EAM (force field) predicts that Al2Cu in I41/amd, #141 has a cell volume per atom of 15 Å3/atom. When Al2Cu (I4/mcm) is measured, the volume is 14.96 Å³/atom (diffraction).
GFN1-xTB (tight binding) predicts that Mo2W2S7Te in P3m1, #156 (+1.6% uniaxial strain along [11-20], other dimensions held) (remark: doubtful) has a harmonic mean of the directional hole effective masses of 0.941 m0.
rigid-ion Morse (force field) predicts that Ba2Sc2O5 in P4/mmm, #123 has a cell volume per atom of 16 Å3/atom.
r2SCAN gives Co3Al2Se6 in R3, #146 a largest local magnetic moment (spin contribution) of 2.482 μ_B.
r2SCAN gives NaNbWO6 in P-421m, #113 (+0.5% biaxial strain in the (001) plane) a calculated direct gap E_g,dir of 2.813 eV.
LDA predicts that WTe3 in Cmcm, #63 (on the lattice of NbTe3) has a DOS near E_F (about ±0.2 eV) of 0.479 states/eV per atom.
r2SCAN gives SrPbTeO6 in P312 (on the lattice of SrSnTeO6) an average nearest-neighbor distance ⟨d_NN⟩ of 2.012 Å and an average nearest-neighbor distance at the 6-coordinate Pb site of 2.146 Å.
PBEsol+D3(BJ) gives SnC (tin carbide) in P3m1, #156 (remark: doubtful: it includes the strain energy of another functional's geometry) an E_f of 0.7 eV per atom.